DFT results

NaNiV2O7 (P2/c); PBE+U; V/N: 12.0 A^3/atom
FeMnPtNi (Pmmm), +2% biaxial strain in the (001) plane; MACE-MPA-0 (machine-learned potential); V/N: 13.3 A^3/atom
PbBi2Te4 (I-4m2), at 1.5 GPa; r²SCAN; V/N: 35.2 A^3/atom
2H-tungsten diselenide; PBE+D3(BJ); V/N: 19.8 A^3/atom [experiment: volume = 20.26 Å³/atom (diffraction)]
Ir2Ag2AlAs (P4mm); PET-OMAD-S (machine-learned potential); V/N: 16.6 A^3/atom
Mg2TiGeO6 (R3), -0.8% biaxial strain in the (10-10) plane; MACE-MPA-0 (machine-learned potential); V/N: 10.2 A^3/atom
VPdGe (P4/nmm); PET-OMAD-S (machine-learned potential); V/N: 14.4 A^3/atom
KYGa2Sb2 (Pmm2), at 3 GPa; LDA; V/N: 24.5 A^3/atom